Crystal & Symmetry & System & Functional & Result & lab value \\
\hline
rhombohedral RbLuSe2 & R-3m, No. 166 & +1.5% uniaxial strain along [0001] & GGA-PBE & lattice parameter a 4.152 Å; c 24.29 Å; crystallographic density D_x 5.747 g cm⁻³; avg. NN distance r_NN 3.005 Å; smallest first-neighbour distance of lutetium 2.852 Å; longest Lu–neighbour distance in the first coordination sphere 2.852 Å & unstrained RbLuSe2 (R-3m): a = 4.129, c = 23.614 Å (153 K, diffraction) \\
MgCu2 & Fd-3m & - & GGA-PBEsol & lattice parameter a 6.944 Å; crystallographic density D_x 6.006 g cm⁻³; avg. NN distance r_NN 2.596 Å & a = 7.04 Å (Cu2Mg type (C15)), density = 5.76 g/cm³ (single crystal, 298 K) \\